When Li2PbGeS4 (No. 121) is calculated with r2SCAN, harmonic, the minimum optical phonon frequency at q = 0 (r2SCAN, imaginary given as negative) is 13 1/cm, the highest q = 0 phonon frequency from the analytic part of the r2SCAN dynamical matrix is 391 1/cm, the r2SCAN frequency of the softest cell-doubling mode (imaginary shown as negative) is -8 1/cm, the frequency of the most unstable phonon mode from r2SCAN (negative, or 0 if all modes are stable) is -18 1/cm and the upper limit of the r2SCAN phonon spectrum is 440 1/cm.
We ran r²SCAN on Nb7B4C4 (No. 71) and found that its electron-phonon resistivity at 300 K is 27.9 μΩ cm.
When Cu3MgV4O14 (No. 1) is calculated with r2SCAN+U, the computed band gap Eg is 1.36 eV.
We ran r²SCAN on Lu2Co3Al (No. 166) and found that its transport spin polarization (negative if minority spins dominate) is 31 %, its smallest principal plasma frequency is 3.46 eV, its highest Drude plasma frequency along any direction is 4.63 eV, its resistivity–mean free path product is 13.6 10⁻¹⁶ Ω m², its resistivity × electron MFP, best axis is 11.1 10⁻¹⁶ Ω m² and its product of bulk resistivity and mean free path along the least favourable axis is 15.4 10⁻¹⁶ Ω m².
We ran Boltzmann equation in r2SCAN on wurtzite CdS and found that its off-diagonal fraction κOD/κL at 300 K (BTE, r2SCAN) is 0.30 %, its κph anisotropy ratio (max/min, 300 K, r2SCAN-BTE) is 1.11, its lattice contribution to the thermal conductivity along the least conducting axis at 300 K, calculated by solving the BTE with the r²SCAN functional is 12.73 W m-1 K-1, its mean relative phonon linewidth at 300 K (r2SCAN) is 0.8 % and its Tr(κL)/3 at 300 K from DFT (r2SCAN) and the Boltzmann transport equation is 13.18 W m-1 K-1. Experimentally, CdS (P63mc) has a thermal conductivity of 20 W/(m K) (283 K, handbook value).
When the (0001) surface of La6WO12 (R-3) is calculated with r²SCAN, the E_surf is 0.70 J/m².
We ran DD-RSH-CAM with spin-orbit coupling on wurtzite ZnSe (P63mc) and found that its computed DD-RSH-CAM direct–fundamental gap difference Eg,dir − Eg is 0.00 eV.
We ran r²SCAN on Rb2Tl4O7 (No. 162) and found that its ε∞ (r2SCAN) is 5.89.